{"compound": "ZnSc2S4", "space_group": "Fd-3m", "system": "on the r2SCAN structure", "method": "mBJ", "calculated band gap [eV]": 1.50, "expt.": "band gap 2.07 eV (powder, diffuse reflectance)"}
{"compound": "Bi2Fe4O9", "space_group": "Pbam", "method": "DFT (PBE)", "calculated band gap [eV]": 0.72, "expt.": "optical gap 2.13 eV (mullite-type, powder, direct transition, calcined above 873 K, diffuse reflectance)"}